Compound, Space group, Theory, Remark, Net magnetic moment [μB/atom], observed
CoOs₂B₂, #127, r²SCAN, the magnetic order is undecided, 0.00, -
GdYGa2O6, Pmc21, r²SCAN, -, 0.00, -
LaRuGa₃, #221, r2SCAN+rVV10, -, 0.00, -
Ca2FeMoO6, P21/c, r2SCAN+U, -, 0.40, "saturation moment per atom 0.36 μB (B-site ordered monoclinic double perovskite, ceramic, 5 K, SQUID magnetometry)"
Sr₈Bi₁₁PO₃₈, #3, r2SCANh, -, 0.00, -
GaHf₃N₄, #221, r2SCAN+rVV10, -, 0.00, -
TiNb₂B₄, #71, GGA-PBEsol, -, 0.00, -
RbSbS₂, #2, r2SCAN+rVV10, -, 0.00, -
MgBeSi₂As₄, #82, r²SCAN, -, 0.00, -
Zr4TlC3, P63/mmc, r²SCAN, -, 0.00, -
Bi₁₆Zr₇SnO₄₀, #8, r2SCANh, -, 0.00, -
Pb₄TeBr₆, #8, r2SCAN+rVV10, -, 0.00, -
spinel Zn2SnO4, Fd-3m, r²SCAN, -, 0.00, -
Sc16WMo7O48, Fmmm, r2SCANh, -, 0.00, -
Co16Ru47Hg, Cm, r²SCAN, -, 0.00, -
Th₃IrSe₂, #12, r²SCAN, -, 0.00, -